First-principles data

Compound  Symmetry  System  Method  Remark  Work function φ [eV]  lab value
Na2Au3  -  (100) film, about 7 Å thick, with Ag for the outermost Au  DFT (PBE)  -  3.70  -
CoCuSn2(11-20) surface  P-3m1, no. 164  d_slab = 4.0 Å  DFT (PBEsol)  -  4.52  -
MoGeSi(1 1 0) surface  I4mm, no. 107  d_slab = 11.5 Å  WC  -  4.27  -
PdNiGeSi(1 1 0) surface  Pmm2, no. 25  d_slab = 4.7 Å  DFT (PBE)  -  4.66  -
WMo2(0 1 0) surface  Fmmm, no. 69  d_slab = 8.9 Å  DFT (PBEsol)  -  4.79  -
AgCd  -  (11-20)-oriented slab, slab thickness of about 8 Å  revPBE  -  3.52  -
MgZrRuIn(1 1 0) surface  P4mm, no. 99  d_slab = 9.3 Å  DFT (PBEsol)  -  4.17  -
RhIrO4(1 0 0) surface  Cmmm, no. 65  d_slab = 6.4 Å  DFT (PBE)  -  6.31  -
alpha-zirconium(0001) surface  P63/mmc, no. 194  d_slab = 15.5 Å  DFT (r2SCAN)  -  4.27  Zr (P63/mmc): work function 4.2 eV
CuAlH4(1 0 0) surface  Cmmm, no. 65  d_slab = 8.8 Å  DFT (PBE)  -  4.20  -
vaesite (nickel disulfide)  -  (0 0 1) surface plane, d_slab = 11.0 Å  DFT (PBE)  -  4.75  -
TaWMo2S8  Cm, no. 8  2D sheet, thickness 1 layer  DFT (LDA)  -  6.05  -
SrSnP  -  (100)-oriented slab, around 9 Å in thickness, indices relative to the ordered structure's axes, outermost Sn exchanged for Bi  DFT (r2SCAN)  -  3.73  -
Ni (nickel)  -  (0 0 1) surface plane, d_slab = 8.7 Å  DFT (PBE)  -  4.93  work function 5.22 eV ((001) face)
ZrTiN(1 0 0) surface  Pmn21, no. 31  d_slab = 6.4 Å  DFT (LDA)  -  3.29  -
hexagonal molybdenum phosphide(11-20) surface  -  d_slab = 9.6 Å  DFT (PBEsol)  -  4.63  -
InGa2PSb2(0 1 0) surface  Imm2, no. 44  d_slab = 6.4 Å  PBE+D3  -  4.38  -
L12 PdAu3(1 1 1) surface  Pm-3m, no. 221  d_slab = 9.3 Å  DFT (LDA)  -  5.65  -
MoB4  Immm  (110) surface, 5.1 Å film  DFT (PBEsol)  -  5.03  -
Ag  Fm-3m  (111) surface, 11.7 Å film  DFT (PBEsol)  -  4.65  work function 4.62 eV (fcc, (111) face, 295 K, UPS secondary electron cut-off)
Fe5Ni(1 0 0) surface  Cmmm, no. 65  d_slab = 4.0 Å  DFT (PBE)  -  4.66  -
hexagonal close-packed rhodium(0001) surface  -  d_slab = 19.5 Å  DFT (LDA)  -  5.63  Rh (Fm-3m): work function 4.81 eV (apparent Richardson value, uncorrected for temperature dependence, thermionic emission)
NbW3S4Se4  Cm  sheet, 2 layers  r2SCAN+D3(BJ)  -  5.70  -
TaSn3Se8  -  niobium substituting for tin (site 1 of 2) in a sheet, site fraction 1/6  DFT (r2SCAN)  -  5.52  -
TiPdAlAs  Pmn21  (100) surface, 3.6 Å film  DFT (PBE)  -  4.19  -
Co2Al3(1 0 0) surface  C2/m, no. 12  d_slab = 7.4 Å  DFT (PBEsol)  doubtful: the cells may differ in a second way, such as a distortion that only some of them made, so their differences needn't come from the stated change  3.84  -
TiSi  Cmmm  (010) surface, 8.2 Å film  DFT (r2SCAN)  -  3.56  -
Nb2AsP(0 1 0) surface  Cm, no. 8  d_slab = 8.5 Å  DFT (LDA)  -  4.41  -
PtNiSe2  R3m, no. 160  2D sheet, thickness of 4 layers  DFT (LDA)  doubtful  5.27  -
HfMoC(11-20) surface  P3m1, no. 156  d_slab = 6.3 Å  DFT (PBEsol)  -  3.43  -
Ta2WCN2(0 1 0) surface  Amm2, no. 38  d_slab = 8.8 Å  DFT (PBEsol)  -  4.54  -
In (indium)  -  (001)-oriented slab, slab thickness of about 9 Å  DFT (r2SCAN)  -  4.07  -